DFT (r2SCAN) run on cubic perovskite BaRuO3 (Pm-3m), at 2 GPa (remark: doubtful) finished: cell volume per atom = 12.9 Å^3/atom; vs measured: BaRuO3 (R-3m) at ambient pressure: volume = 13.78 Å³/atom (diffraction)
DFT (PBE) run on K2TaNbO6 (P4/mmm), +4.5% shear strain between [110] and [001] (remark: doubtful) finished: CBM effective mass = 0.39 mₑ
rSCAN run on In5GaN6 (P3m1) finished: calculated band gap = 0.17 eV
LAK run on MgZr2O5 (Cmcm) finished: E_f = -3.59 eV atom⁻¹
hybrid DFT (HSE06) run on In3GaN4 (P-43m) finished: calculated band gap = 1.00 eV
RPBE run on ScTaSbP (P6_3mc) (remark: doubtful: it includes the strain energy of another functional's geometry) finished: ΔE relative to the P-6m2 ordered structure (30% unlike pairs) = -43.67 meV atom⁻¹
DFT (PBE) run on Au2AgSn (P-6m2), -1% biaxial strain in the (0001) plane finished: N(E) within ~0.2 eV of E_F = 0.449 states/eV per atom
SevenNet-l3i5 (machine-learned potential) run on NiCu2Al2 (R3m) finished: elastic modulus C44 = 42.46 GPa, Hill-averaged Poisson ratio = 0.360, isotropic aggregate V_P = 5.842 km/s, transverse sound velocity v_t of the polycrystalline aggregate = 2.730 km/s, Θ_D (elastic) = 391.4 K
DFT (r2SCAN) run on Na2Li6MnO6 (P63cm) finished: net spin moment = 0.00 μB per atom
DFT (r2SCAN) run on Si4C3Ge (Amm2) finished: lattice constant a = 3.207 Å, cell parameter along the b axis = 6.663 Å, lattice constant c = 9.443 Å, density ρ = 3.638 g cm⁻³, mean distance to the closest neighbouring atom = 1.958 Å, shortest bond length from Ge to its first coordination sphere = 2.216 Å
r2SCAN+D3(BJ) run on NbW2ReS8 (Pmm2), -2.4% biaxial strain in the (010) plane, other dimensions held finished: calculated band gap = 0.00 eV
DFT (PBE) run on cinnabar-type CdTe (P3121), +1.5% biaxial strain in the (0001) plane finished: lattice constant a = 4.668 Å, lattice constant c = 10.30 Å, density ρ = 6.153 g cm⁻³, mean distance to the closest neighbouring atom = 2.894 Å, shortest bond length from Te to its first coordination sphere = 2.894 Å, maximum distance from Te to its first-shell neighbors = 2.900 Å; vs measured: unstrained CdTe (F-43m): density = 5.86 g/cm³ (300 K)